Task: estimate the r²SCAN result for tetragonal Na4UO5 (space group I4/m) (remark: without LO-TO splitting).
Answer: top optical phonon 676 cm-1

Q: What does r²SCAN+rVV10 give for α-MgCl2 (remark: without LO-TO splitting)?
A: The top optical phonon is 350 cm-1.

Q: What does r²SCAN+rVV10 give for trigonal SnP2O6F2 (space group P-3) (remark: without LO-TO splitting)?
A: The top optical phonon is 1121 cm-1.

Task: estimate the r²SCAN+rVV10 result for tetragonal AgInSiSe4 (space group I-4) (remark: without LO-TO splitting).
Answer: top optical phonon 415 cm-1

Task: estimate the r²SCAN result for tetragonal LaRh2Si2 (space group I4/mmm) (remark: without LO-TO splitting).
Answer: top optical phonon 343 cm-1

Task: estimate the r²SCAN result for orthorhombic K2GaB5O10·4H2O (space group C222_1) (remark: has imaginary modes; without LO-TO splitting).
Answer: top optical phonon 3780 cm-1

Q: What does r²SCAN give for orthorhombic Na2B2S5 (space group Pnma) (remark: without LO-TO splitting)?
A: The top optical phonon is 982 cm-1.

Task: estimate the r²SCAN result for rhombohedral Ag3Sc3ZrS8 (space group R-3m) (remark: without LO-TO splitting).
Answer: top optical phonon 312 cm-1

Task: estimate the r²SCAN result for orthorhombic SnWO4 (space group Pnna) (remark: has imaginary modes; without LO-TO splitting).
Answer: top optical phonon 975 cm-1
Experiment gives SnWO4 (Pnna) a highest zone-centre phonon of 778 cm⁻¹ (powder, micro-Raman spectroscopy).

Q: What does r²SCAN give for hexagonal RbCd(CO3)F (space group P-6c2) (remark: without LO-TO splitting)?
A: The top optical phonon is 1437 cm-1.
Experiment gives RbCd(CO3)F (P-6m2) a highest zone-centre phonon of 1442 cm⁻¹ (powder, FTIR absorption in KBr).

Q: What does r²SCAN give for monoclinic CsSbO2 (space group C2/c) (remark: without LO-TO splitting)?
A: The top optical phonon is 626 cm-1.

Task: estimate the r²SCAN result for YSi2 (space group P6/mmm) (remark: without LO-TO splitting).
Answer: top optical phonon 415 cm-1

Task: estimate the r²SCAN+rVV10 result for C10H12Nd2O14 (space group P-1) (remark: without LO-TO splitting).
Answer: top optical phonon 3463 cm-1

Task: estimate the r²SCAN result for monoclinic Mg2TeO5 (space group C2/c) (remark: without LO-TO splitting).
Answer: top optical phonon 768 cm-1

Q: What does r²SCAN+rVV10 give for orthorhombic In4SeS3 (space group Pmn2_1) (remark: has imaginary modes; without LO-TO splitting)?
A: The top optical phonon is 337 cm-1.

Q: What does r²SCAN give for monoclinic CuSbBO5 (space group C2/c) (remark: has imaginary modes; without LO-TO splitting)?
A: The top optical phonon is 1032 cm-1.